compound  symmetry  case  experimental value  functional  remark  calculated maximum gap around the Fermi energy [eV]  calculated gap between the highest occupied and lowest unoccupied levels [eV]
alpha-SnS  Pnma  neutral H interstitial, 32-atom cell  undoped SnS (Pnma): band gap = 1.06 eV (single crystal, 300 K, indirect, XPS and IPES)  DFT (LDA)  -  0.841  0.000
ordered Mg0.5Cd0.5Se  P3m1  v_Mg[0] defect, 36-atom simulation cell  -  DFT (r2SCAN)  doubtful: the moment doesn't fit the electron count, so bands are partly filled on this k-mesh  1.823  0.000
ordered Ge0.25Si0.75O2  C2  -  -  PBE0@PBE  -  7.513  7.513
ordered Ge0.8Si0.2  C2/m  Si_Ge[0] defect (site 2 of 4), 30-atom simulation cell  undoped Ge0.8Si0.2 (alloy, Fd-3m): band gap = 0.86 eV (single crystal)  r2SCANh  -  1.261  1.261
alpha-quartz SiO2  P3121  -  band gap = 8.9 eV (hexagonal, direct)  PBE0@PBE  -  8.477  8.477
double perovskite Cs2AgInF6  -  O_F defect, dopant: O, 8.33%  -  mBJ  -  2.835  0.405
BN  P-6m2  -  optical gap = 6.04 eV (deep-UV cryogenic micro-photoluminescence of the exciton)  r2SCAN0  -  6.777  6.777
MgZn2HgSe4  Pmm2  -  -  HSE06@PBE  -  1.476  1.476
InGaZnO4  R3m  Cd_Ga defect, substitution level 1/4  undoped InGaZnO4 (R-3m): band gap = 3.27 eV (powder, optical gap)  DFT (LDA)  doubtful: the moment doesn't fit the electron count, so bands are partly filled on this k-mesh  1.097  0.000
ordered Sn0.5Si0.5C  I-42d  Ga_Sn defect, substitution level 1/8  -  AM05  -  1.287  0.000
Zn4GeSi3N8  P-4  Al_Zn defect (site 3 of 3), substitution level 1/8  -  DFT (r2SCAN)  -  3.295  0.000
Mg2BiSb3O12  Cmm2  v_Mg[0] defect (site 1 of 2), 36-atom simulation cell  -  PBEsol+D3(BJ)  doubtful: the moment doesn't fit the electron count, so bands are partly filled on this k-mesh  0.682  0.000